Computed values

CaTlLiO3 (C2/m) was studied in HSE06, where its theoretical band gap equals 2.6 eV. AuRhTh2 (P2_1/m) (wavelength: 633, thickness: 10) was studied in r²SCAN, for the best-conducting or the mean polarisation (remark: above a zero of ε1 at 2.75 eV that is too damped to count), where its energy of the lowest plasmon for the best-conducting or the mean polarisation equals 13.31 eV. LiF (P42/mnm) was studied in r²SCAN, where its electronic permittivity equals 1.80. In experiments on LiF (Fm-3m), the electronic permittivity is 1.92. Within r²SCAN, MgLi5Si2 (P-4m2) is found to have a formation energy of -0.3 eV/atom. Within r²SCAN+rVV10, ZnK4P2 (R-3m) is found to have a lowest optical vibration at Γ of 52 cm⁻¹ and a highest vibration at Γ, with the longitudinal shift of 449 cm⁻¹. Within r²SCAN+rVV10, from the optical spectrum, LiMgSn (P63/mmc) is found to have a plasma energy of the free electrons of 7.15 eV. ThCo2B2 (I4/mmm) was studied in PBEsol, where its phonon-limited resistivity at 300 K equals 11 μΩ cm. RbZn2Sb2 (I4/mmm) was studied in r²SCAN+rVV10, where its formation energy equals -0.3 eV/atom. PbSc2H2 (P6_3/mmc) was studied in r²SCAN, where its theoretical band gap equals 0.0 eV. Within r²SCAN+rVV10, Zr2BaS3 (P-3m1) is found to have a net magnetic moment of 0.0 μB/atom. wolframite-type ScNbO4 (P2/c) was studied in r²SCAN, where its net magnetic moment equals 0.0 μB/atom. Within PBEsol, diruthenium phosphide (Fm-3m) is found to have a volume of 14 Å³/atom. Measurements on Ru2P (Pnma) find a volume of 13.09 Å³/atom (diffraction). Within r²SCAN, SbAsO4 (P2_1/m) is found to have an electronic permittivity of 3.76, a lowest optical vibration at Γ of 37 cm⁻¹, a highest vibration at Γ, with the longitudinal shift of 941 cm⁻¹ and a mean frequency of the polar vibrations of 148 cm⁻¹. SrBa3Na4H12 (Pm) was studied in r²SCAN, for one domain at 0 K, where its size of the longitudinal piezoelectric coefficient d along c equals 5.1 pC/N. sodium thioantimonite (R3c) was studied in r²SCAN+rVV10, where its net magnetic moment equals 0.0 μB/atom. Within r²SCAN, copper(I) selenocyanate (P6_3mc) is found to have a density-of-states mass of the electrons of 1.349 mₑ, an electron mass in the lightest direction of 0.456 mₑ, an electron mass in the heaviest direction of 1.48 mₑ, an electrons' distance to the next band at their edge of 0.26 eV, a density-of-states mass of the holes of 1.337 mₑ and a hole mass in the lightest direction of 0.784 mₑ.